[DFT (PBEsol)] B2 AlRu (Pm-3m, #221), -1% equibiaxial strain in (001): resistivity from phonons at 300 K (in the basal plane) = 6.513 μΩ cm, resistivity from phonons at 300 K (along c) = 6.500 μΩ cm, electron-phonon coupling constant λ = 0.364, electrons' mean free path at 300 K = 9.038 nm; vs experiment: unstrained AlRu (Pm-3m): resistivity = 14.3 μΩ cm (polycrystal, 300 K, van der Pauw)
[PBE+rVV10L] hcp Y, +1.5% equibiaxial strain in (11-20): volume = 33.0 Å³/atom; vs experiment: unstrained Y (P63/mmc): volume = 33.79 Å³/atom (diffraction)
[WC] Ti2NbCN2 (P3m1): density of states within about 0.2 eV of the Fermi level = 0.374 states/eV per atom
[vdW-DF-C09] C15 Ni2Ca: density of states within about 0.2 eV of the Fermi level = 0.896 states/eV per atom
[BLYP] TaRu2Al (P4/mmm): density of states within about 0.2 eV of the Fermi level = 0.136 states/eV per atom
[DFT (PBEsol)] AuKF6 (R-3m, #166) (remark: doubtful): mean distance to the nearest neighbour = 2.040 Å, mean distance from the Au site to its 6 nearest neighbours = 1.917 Å
[DFT (PBEsol)] RuCuAl4 (I422): lowest optical phonon at the zone centre (negative if imaginary) = 149.2 cm⁻¹
[MACE-MPA-0 (machine-learned potential)] AlInScN3 (P3m1, #156): elastic constant C44 = 99.13 GPa, Poisson's ratio (Hill average) = 0.274, longitudinal speed of sound in a polycrystal = 7.801 km/s, transverse speed of sound in a polycrystal = 4.356 km/s, elastic Debye temperature = 649.4 K
[HSE06@PBE] α-quartz SiO2 (P3121), at 2 GPa: calculated smallest direct gap = 8.106 eV; vs experiment: SiO2 (P42/mnm) at ambient pressure: optical gap = 8.75 eV (single crystal, 290 K, optical absorption threshold)
[DFT (PBEsol)] L12 AgPt3 (Pm-3m): density = 18.84 g/cm³, mean distance to the nearest neighbour = 2.785 Å, lattice constant a = 3.939 Å, mean distance from Pt to its 12 nearest neighbours = 2.785 Å, mean distance from Ag to its 12 nearest neighbours = 2.785 Å; vs experiment: a = 3.89 Å (L1_2)
[DFT (PBEsol)] AlB2-type MgB2: volume = 9.5 Å³/atom; vs experiment: volume = 9.68 Å³/atom (diffraction)
[LAK] zinc-blende GaAs (F-43m), +3% biaxial strain in the (001) plane: volume = 24.7 Å³/atom; vs experiment: unstrained GaAs (F-43m): volume = 22.59 Å³/atom (diffraction)